r2SCAN run on Pa3Ni3Sn4 in I-43d, No. 220 finished: cell volume per atom = 21 Å3/atom
r²SCAN+rVV10 run on AgScSe2 in Fd-3m, No. 227 finished: cell volume per atom = 22 Å3/atom
r²SCAN+rVV10 run on NdSb2 in Cmce, No. 64 finished: cell volume per atom = 29 Å3/atom
r2SCAN run on MgPt7 in Fm-3m, No. 225 finished: cell volume per atom = 15 Å3/atom
PBEsol run on YbZn5 in P6/mmm finished: cell volume per atom = 16 Å3/atom
r²SCAN+rVV10 run on TaSe2Cl2 in C2/m, No. 12 finished: cell volume per atom = 23 Å3/atom
r2SCAN run on Li7N2H in R-3m, No. 166 finished: cell volume per atom = 11 Å3/atom
HSE06 run on CuBr in Fm-3m finished: cell volume per atom = 20 Å3/atom; vs measured: CuBr (F-43m): volume 23.03 Å³/atom (diffraction)
r2SCAN run on Cs2HBr3Cl2 in C2/m, No. 12 finished: cell volume per atom = 35 Å3/atom
r2SCAN run on AcBiO2Se in Cm, No. 8, without spin polarization finished: cell volume per atom = 21 Å3/atom
r2SCAN run on ScHf2C3 in I4/mmm, No. 139 finished: cell volume per atom = 13 Å3/atom
r2SCAN run on hexagonal Ni2In in P63/mmc finished: cell volume per atom = 14 Å3/atom; vs measured: volume 13.56 Å³/atom (diffraction)
PBEsol run on NaCaP in Pnma, No. 62 finished: cell volume per atom = 24 Å3/atom
r2SCAN run on Ca2Ga2As2S in P-3m1, No. 164 finished: cell volume per atom = 23 Å3/atom
HSE06+D3 run on InAlS3 in Cc, No. 9 finished: cell volume per atom = 23 Å3/atom
PBEsol run on CsCo4P3 in P4/mmm, No. 123 finished: cell volume per atom = 16 Å3/atom
r²SCAN+rVV10 run on RbBiCl2F2 in Cmcm, No. 63 finished: cell volume per atom = 23 Å3/atom
r²SCAN+rVV10 run on Cs2LiLaI6 in C2/m, No. 12 finished: cell volume per atom = 44 Å3/atom
r²SCAN+rVV10 run on RhReAs2Te2 in P21212, No. 18 finished: cell volume per atom = 20 Å3/atom
r2SCAN run on InS in Pnnm finished: cell volume per atom = 25 Å3/atom; vs measured: volume 23.29 Å³/atom (diffraction)
r²SCAN+rVV10 run on Na2NiP2 in Cmcm finished: cell volume per atom = 19 Å3/atom
r2SCAN run on MoTc3Al2B4 in Amm2 finished: cell volume per atom = 10 Å3/atom
r2SCAN run on KGeClF2 in P21/m finished: cell volume per atom = 22 Å3/atom
r2SCAN run on Sr2MgCd2 in Immm finished: cell volume per atom = 32 Å3/atom